Simulation summary

CoV₂ (space group I4/mcm, no. 140) | MACE-MPA-0 (machine-learned potential) | elastic constant C44: 39.67 GPa | highest zone-centre vibration of the computed cell: 219.2 cm⁻¹ | Poisson's ratio (Hill average): 0.399
SiSb₄Te₇ (space group P3̄m1, no. 164) | r2SCAN+rVV10 | lattice constant a: 4.252 Å | lattice constant c: 23.81 Å
In₅PdZr (space group P4/mmm, no. 123), platinum incorporated on the palladium sublattice (Pt_Pd), 1 in 4 | BEEF-vdW | substitution energy: -0.02 eV
WCrCN (space group P3m1, no. 156), oxygen incorporated on the nitrogen sublattice (O_N), 1 in 9 | DFT (LDA) | density of states within about 0.4 eV of the Fermi level: 0.531 states/eV per atom | spin polarisation near the Fermi level: 10.45 % | net spin moment of the cell: 2.504 μB | largest spin moment on one atom: 1.040 μB
Ag5Cu2 (space group R-3m), (11-20) surface, 4.2 Å film | DFT-PBEsol | work function: 4.36 eV
Ta6FeAlGa (space group P-6) | DFT-r2SCAN | formation energy: -0.17 eV/atom
Zn5Te2SSe2 (space group P1) | DFT-PBEsol | electron effective mass: 0.10 m_e
OsK₂RbO₄ (space group I4̄m2, no. 119), (100) surface, 9.5 Å film | DFT-PBEsol | magnetic moment: 0.12 μB/atom
CoAsO₄ (space group Pnc2, no. 30), tin incorporated on the arsenic sublattice (Sn_As), 1 in 4 | DFT-r2SCAN | lattice constant a: 4.793 Å | lattice constant b: 4.309 Å | lattice constant c: 5.321 Å | mean distance from the doped site to its 6 nearest neighbours: 2.017 Å | change in volume per atom: 4.275 %
AlGaSc₂N₄ (space group P2/m, no. 10) | DFT-HSE06 | calculated widest gap near the Fermi level: 2.287 eV | calculated gap between filled and empty levels: 2.287 eV
LiAlP2S6, sheet | MS0 | electron affinity: 3.26 eV
RhAsS (space group P213), (110) surface, 4.1 Å film | DFT-r2SCAN | ionization potential: 5.28 eV
Zr6FeBi2 (space group P31m) | BEEF-vdW | density of states within about 0.4 eV of the Fermi level: 1.018 states/eV per atom
AlLaGeO₅ (space group C2/c, no. 15), neutral oxygen vacancy (V_O) (next to 1 Ge), 48-atom cell, from the pure elements | DFT-PBEsol | formation energy: 3.59 eV
Mo₃V₄ (space group R3̄m, no. 166), (0001) surface, 12.4 Å film | DFT-r2SCAN | mean distance to the nearest neighbour: 2.542 Å | distance between the film's outermost nuclei: 11.00 Å | shortest distance between two atoms: 2.398 Å
Sn₂MgNa₆ (space group C2/m, no. 12) | DFT-PBEsol | lowest optical phonon at the zone centre (negative if imaginary): 41.56 cm⁻¹
Ir₃Ru (space group P6₃/mmc, no. 194), cobalt incorporated on the iridium sublattice (Co_Ir), 1 in 18 | TM | density of states within about 0.4 eV of the Fermi level: 1.093 states/eV per atom | spin polarisation near the Fermi level: 1.21 % | net spin moment of the cell: 2.461 μB | largest spin moment on one atom: 1.676 μB
RhPt2Cu8 (space group C2/m), neutral Cu vacancy (site 1 of 4), 33-atom cell | DFT-HSE06 | density of states within about 0.4 eV of the Fermi level: 0.272 states/eV per atom
Ti₆Ba₂O₁₃ (space group C2/m, no. 12), lanthanum incorporated on the titanium sublattice (La_Ti) (site 3 of 3), 1 in 12 | DFT-r2SCAN | density of states within about 0.4 eV of the Fermi level: 0.272 states/eV per atom
Cd₃MgSeTe₃ (space group P3m1, no. 156), (112̄0) surface, 4.5 Å film | DFT-HSE06 | surface energy: 0.20 J/m2
rutile MgF2 (space group P42/mnm) | DFT-PBEsol | volume: 11.0 Å³/atom [experimental value: volume 10.73 Å³/atom (diffraction)]
Cu4Zn2Ge2S4TeSe3 (space group P1) | HISS+SOC | calculated band gap: 1.38 eV
beta′-Mg₉Si₅, bismuth incorporated on the magnesium sublattice (Bi_Mg) (11-fold site), 1 in 18 | HSE03 | density of states within about 0.4 eV of the Fermi level: 0.149 states/eV per atom
Pb₈AgCuAu₂Ni₄ (space group C2/m, no. 12) | DFT-r2SCAN | density: 12.01 g/cm³ | mean distance to the nearest neighbour: 2.665 Å | lattice constant a: 10.64 Å | lattice constant b: 8.608 Å | lattice constant c: 9.117 Å | β of the conventional cell: 125.6 °
BaTiO3 (space group P21/m), (001) surface, 18.9 Å film | DFT-r2SCAN | ionization potential: 5.37 eV
AlNb₄B (space group P4/mcc, no. 124) | MACE-MPA-0 (machine-learned potential) | bulk modulus: 199 GPa
SnWS₄ (space group Cm, no. 8) | r2SCAN+rVV10 | volume: 20.9 Å³/atom
Pt₂Hf₂S₃Se₅ (space group P3m1, no. 156), neutral interstitial oxygen (Oᵢ), 48-atom cell, from the pure elements | MACE-MPA-0+D3(BJ) (machine-learned potential) | formation energy: -1.94 eV
Zr₃HfP₄ (space group Pm3̄m, no. 221) | DFT-PBEsol | density of states within about 0.4 eV of the Fermi level: 0.445 states/eV per atom
In3Te4 (space group R-3m), Hf substituting for In (site 2 of 2), 1 in 12 | r2SCAN+rVV10 | density of states within about 0.4 eV of the Fermi level: 0.254 states/eV per atom
VMoCr₂N₄ (space group P6̄m2, no. 187), (112̄0) surface, 4.1 Å film | DFT-PBEsol (remark: doubtful) | work function: 4.11 eV
TiZr₃S₈, neutral sulfur vacancy (V_S) (next to 3 Zr) in a sheet, 36-atom cell | DFT-HSE06 (remark: doubtful) | ionization potential: 5.77 eV